Computed values

Q: What does SCAN+rVV10 give for tungsten platinum germanide (WPtGe) (Pnma) (remark: doubtful: it includes the strain energy of another functional's geometry)?
A: The energy of formation is 0.00 eV/atom.

Task: estimate the DFT (r2SCAN) result for HfSiTe (P4/nmm).
Answer: volume 22.8 Å³/atom
When it is measured, the volume is 21.84 Å³/atom (diffraction).

Task: estimate the hybrid DFT (HSE06) result for Ag2MnSiSSe3 (Cm) (remark: doubtful: it includes the strain energy of another functional's geometry).
Answer: energy of formation -0.55 eV/atom

Task: estimate the hybrid DFT (HSE06) result for scheelite-type ScVO4 (I4_1/a) (-1% biaxial strain in the (001) plane).
Answer: lattice constant a 4.800 Å, lattice constant c 10.76 Å, density 4.284 g/cm³, mean distance to the nearest neighbour 1.789 Å, shortest distance from V to its first shell of neighbours 1.713 Å and longest distance from V to its first shell of neighbours 1.713 Å
Experiment gives unstrained ScVO4 (I41/amd) a density of 3600 kg/m³.

Q: What does MS-B86bl give for scandium gold mercury carbide (Sc4AuHgC2) (P-6m2)?
A: The energy of formation is -0.60 eV/atom.

Q: What does DFT-PBEsol give for the Ir-Mo-Al compound IrMo4Al5 (P4/mmm)?
A: The energy of formation is -0.19 eV/atom.

Q: What does PET-OMat-S (machine-learned potential) give for the Fe-Pt-Ni compound FePt2Ni4 (C2/m)?
A: The bulk modulus is 187 GPa.

Q: What does vdW-DF-cx give for LaOsSbO6 (P312)?
A: The volume is 14.4 Å³/atom.